[r2SCAN0] Sr23Ca9O32 (space group P4/mmm): net magnetic moment = 0.00 μB per atom
[r2SCAN+rVV10] Mg2Cd2Te3Se (space group Cm): shear modulus = 14 GPa, Young's modulus = 38 GPa
[r²SCAN] Ag3Al8Cu4Te16Tl (space group I-4), (100) surface plane: surface energy = 0.34 J/m²
[r²SCAN] Bi3Li3O10Si2 (space group Pc): formation energy = -2.10 eV per atom
[r²SCAN] LiO6Ti3 (space group Cm): bulk modulus = 184 GPa
[r²SCAN] monoclinic tridymite (O2Si) (space group Cc), (001) surface plane (remark: may be polar): surface energy = 1.94 J/m² [lab value: O2Si (phase not stated): mean surface energy 0.287 J/m²]
[HSE06] Sr2SnO4 (space group Pbam): theoretical least direct gap = 4.21 eV, theoretical band gap with spin-orbit coupling = 4.12 eV [lab value: Sr2SnO4 (Cmce): optical gap 4.6 eV (roughly, at an unstated temperature, by optical absorption)]
[r2SCAN with the RPA's correction] Ti2NiSi2 (space group C2/m): mean energy of a set of vacancies with the RPA's correction = 1.72 eV
[r²SCAN] CuGa2Sr3 (space group C2/c): formation energy = -0.32 eV per atom
[r²SCAN] CuMg3Sc4 (space group Im-3m), (111) surface plane: surface energy = 1.13 J/m²
[HSE06+D3] Cd3HgSe4 (space group P-43m): formation energy = -0.58 eV per atom
[r²SCAN] Co5Ga (space group C2/m): theoretical band gap = 0.00 eV
[r²SCAN] ScPt2In2 (space group P-3m1): density = 11.02 g/cm³, energy above competing phases = -15 meV/atom, cohesive energy = 4.95 eV/atom, states at Fermi level = 0.27 per eV per atom
[HSE06] pyrochlore O7Ti2Y2 (space group Fd-3m): theoretical least direct gap = 4.53 eV
[r²SCAN] Co2NZr6 (space group C2/m), (101) surface plane: surface energy = 1.82 J/m²
[r²SCAN] Nd2Ni12P7 (space group P-6), (0001) surface plane, no spin: surface energy = 1.46 J/m²